Simulation summary

We ran HSEsol on vanadium(III) oxychloride (VOCl) [Pmmn] (remark: in its own antiferromagnetic order) and found that its net spin moment is 0.00 Bohr magnetons per atom.

As measured, Fe2Ca3Si3O12 (Ia-3d) has a volume of 10.95 Å³/atom (200 K, diffraction). We ran rev-vdW-DF2 on Fe2Ca3Si3O12 [Ia-3d] and found that its volume is 11.1 Å^3/atom.

As measured, CaO (Fm-3m) has a static permittivity of 12 (NaCl type). When rock-salt calcium oxide [Fm-3m] is calculated with r²SCAN, the static relative permittivity is 14.0.

In the lab, Cs2AgBiBr6 (Fm-3m) shows a band gap of 2.19 eV (double perovskite). When cesium silver bismuth bromide (Cs2AgBiBr6) [Fm-3m] (on the r2SCAN+rVV10 structure) is calculated with r²SCAN+rVV10 with independent particles and HSE06's gap, where absorption reaches 1 per μm (remark: by direct transitions alone, 1.13 eV above the indirect gap), the computed optical band gap energy is 3.20 eV.

When K2Mg(CO3)2 [R-3m] is calculated with LDA, the volume is 11.2 Å^3/atom.

Measurements on CaCO3 (calcite, R-3c) find an electronic permittivity of 2.683 (in the basal plane, extrapolated from visible refractive index, refractive index dispersion). We ran PBEsol on aragonite calcium carbonate [Pnma] (on the r2SCAN structure) (remark: on the structure from r²SCAN) and found that its electronic contribution to the dielectric constant is 2.93.

When LiGaSe2 (Pna21) is measured, the volume is 22.98 Å³/atom (diffraction). We ran optB88-vdW on LiGaSe2 [Pna21] and found that its volume is 23.8 Å^3/atom.

As measured, LaScO3 (Pnma) has a band gap of 6.0 eV (onset of optical conductivity). When perovskite lanthanum scandate is calculated with r²SCAN0, the computed Eg is 7.03 eV.

We ran BEEF-vdW on Ir3Ge7-type molybdenum antimonide and found that its spin moment of molybdenum is 0.00 μ_B.

Measurements on HoMnO3 (P63cm) find an optical gap of 1.35 eV (powder, absorption edge). When HoMnO3 [P63cm] is calculated with r²SCAN0 (remark: 4f levels left out), the computed direct band gap is 3.79 eV.

Experimentally, NiP2 (C2/c) has an optical gap of 0.73 eV (298 K). We ran r²SCAN-L on monoclinic nickel diphosphide and found that its computed direct band gap is 0.52 eV.

When AgBiP2Se6 [R-3] is calculated with r²SCAN+rVV10, the heat of formation is -0.24 eV atom⁻¹.

Experiment gives KBH4 (P42/nmc) a = 4.684, c = 6.571 Å (diffraction). We ran RPBE on tetragonal potassium borohydride and found that its unit-cell edge length a is 4.934 Å and its c is 6.907 Å.

We ran vdW-DF3-opt2 on NZP-type RbTi2P3O12 and found that its heat of formation is -2.71 eV atom⁻¹.

Measurements on CsO2 (I4/mmm) find a volume of 24.55 Å³/atom (diffraction). We ran rev-vdW-DF2 on tetragonal cesium superoxide and found that its volume is 22.9 Å^3/atom.

Experimentally, NiY (Pnma) has a volume of 20.34 Å³/atom (diffraction). When FeB-type NiY is calculated with PBE0, the volume is 19.9 Å^3/atom.

We ran HSE06 on CrPdO2 delafossite and found that its volume is 11.2 Å^3/atom.

When FeSO4 (Pnma) is measured, a = 8.704, b = 6.801, c = 4.787 Å (293 K, diffraction, on the paper's own axes). We ran HSEsol on beta-ferrous sulfate and found that its unit-cell edge length a is 8.660 Å, its unit cell dimension b is 6.728 Å and its c is 4.780 Å.

Experiment gives MnSO4 (Cmcm) an ordered moment of 4.8 μB (for Mn, at 4.2 K, by neutron diffraction, on a polycrystal). We ran revTPSS on alpha-manganese sulfate and found that its spin moment of manganese is 4.14 μ_B.

In experiments on HfZn2 (Fd-3m), a = 7.32 Å (diffraction). We ran PBEsol on C15 HfZn2 [Fd-3m] and found that its unit-cell edge length a is 7.233 Å.

In experiments on Al3Pt2 (P-3m1), the formation enthalpy is -0.9846 eV/atom (quoted from the de Boer and Pretorius compilations). When Al3Pt2 [P-3m1] is calculated with optB86b-vdW, the heat of formation is -0.99 eV atom⁻¹.

When Ti2Na2Sb2O [I4/mmm] is calculated with r²SCANh, the spin moment of titanium is 0.65 μ_B.

Experiment gives CaF2 (Fm-3m) a formation enthalpy of -1215 kJ/mol (fluorite, 298 K). We ran HSE06 on cubic calcium fluoride and found that its heat of formation is -4.08 eV atom⁻¹.

Measurements on EuTe (Fm-3m) find a Debye temperature of 140 K (calorimetric, specific heat). When rock-salt europium telluride is calculated with BLYP, the longitudinal acoustic velocity (vL) is 3.05 km/s, the transverse sound velocity vt is 1.86 km/s and the θ_Debye is 180 K.